First-principles data

r2SCAN gives CrNbO4 (#60) a net spin moment of 0.0 μB per atom.
r2SCAN+rVV10 gives the (100) surface plane of La2GeS (#141) a specific surface energy of 0.8 J m⁻².
r2SCAN gives Sr2Pt7In12 (#174) a modulus of rigidity of 30 GPa and an E-modulus of 80 GPa.
r2SCAN+rVV10 predicts that Cu2CdGeS4 (Pc) has a modulus of rigidity of 29 GPa and an E-modulus of 77 GPa.
r2SCAN predicts that Mn3GaN (#221) has a volumetric mass density of 6.51 g cm⁻³, an energy relative to competing phases of -13 meV per atom, an E_coh of 3.87 eV atom⁻¹ and a DOS at EF of 0.53 per eV per atom.
r2SCAN gives the (331) surface plane of GaAl3As4 (#215) (remark: may be polar) a specific surface energy of 1.0 J m⁻².
r2SCAN predicts that FePt2 (#141) has a net spin moment of 1.3 μB per atom.
HSEsol predicts that BaMg7Cd16Se16S8 (Pm) has an E_form of -1.0 eV atom⁻¹.
r2SCAN predicts that Hf3Zr2N4 (C2/m) has a volume of 13 Å3/atom.
r2SCAN+rVV10 predicts that the (110) surface of BeAl2SiN4 (I-42m) (remark: from the mean of two faces 1.3 eV apart) has an electron affinity at the semilocal level of 2.68 eV and an ionisation energy I at the semilocal level of 6.69 eV.
r2SCAN+rVV10 predicts that a neutral missing Al atom in CdAl2Sb2Te (#156) (Al-rich limit) has a formation energy of 3.0 eV.
r2SCANh predicts that Cu16HgZn7Si8S32 (Cm) has a volume of 18 Å3/atom.
HSE06+D3 gives InTe (#160) a computed band-gap energy of 0.9 eV. Measurements on InTe (I4/mcm) find a band gap of 0.22 eV (polycrystal, optical absorption).
r2SCAN predicts that FeGa15Si16O48 (P31m) (remark: the magnetic order is undecided) has a net spin moment of 0.1 μB per atom.
r2SCAN predicts that Au7Sb (#225) has a net spin moment of 0.0 μB per atom.
HSE06 with spin-orbit coupling predicts that Ba2SiTe4 (#11) has a computed band-gap energy of 1.6 eV.
r2SCAN with independent particles and HSE06's gap, where absorption reaches 1 per μm gives CsSrP (P4/nmm) (gap: HSE06, wavelength: 589, thickness: 500) (remark: by direct transitions alone, 0.25 eV above the indirect gap) a threshold energy hν for an absorption coefficient of 1 per micron of 2.13 eV.
r2SCAN+rVV10 gives the (010) surface plane of YAlS3 (#40) a specific surface energy of 0.1 J m⁻².
HSE06 predicts that Mg2ZnBN3 (#194) has a computed band-gap energy of 2.1 eV.
r2SCAN+U predicts that Cu8Al15RhO32 (#12) has an E_form of -2.5 eV atom⁻¹.
r2SCAN+rVV10 predicts that Ti2SnO6 (#162) has a net spin moment of 0.0 μB per atom.
r2SCAN predicts that Ti3Nb13 (#38) has a volumetric mass density of 7.85 g cm⁻³, an energy relative to competing phases of 23 meV per atom, an E_coh of 6.08 eV atom⁻¹ and a DOS at EF of 1.50 per eV per atom.
r2SCAN gives Ti3Tc2Tl (#123) a volumetric mass density of 9.18 g cm⁻³, an energy relative to competing phases of -21 meV per atom, an E_coh of 5.18 eV atom⁻¹ and a DOS at EF of 0.56 per eV per atom.
r2SCAN gives the (001) surface plane of MnRuSb6 (#12) (slab: large) a ΔE_CO* (r2SCAN) of -0.90 eV.
r2SCAN+rVV10 predicts that Ca2Ni2Zn (#71) has a bulk modulus of 68 GPa.
r2SCAN+rVV10 gives BiGe4Te5 (#71) a volume of 28 Å3/atom.
r2SCAN+rVV10 gives AgBiF4 (I41/amd) a volume of 15 Å3/atom.
r2SCAN+rVV10 predicts that eulytite (Bi4Si3O12) has a net spin moment of 0.0 μB per atom.
r2SCAN gives the (11-20) surface plane of Sr3MoO6 (#148) (remark: may be polar) a specific surface energy of 1.4 J m⁻².
HSE06 gives wurtzite GaP (#186) a computed band-gap energy of 2.1 eV. As measured, GaP (P63mc) has a band gap of 2.19 eV (nanostructure, film, 10 K, photoluminescence excitation).
r2SCAN+rVV10 gives CaAgBi (#186) a net spin moment of 0.0 μB per atom.
r2SCAN+rVV10 predicts that the (0001) surface plane of Ta8Ru (#148) has a vacuum work function of 3.9 eV.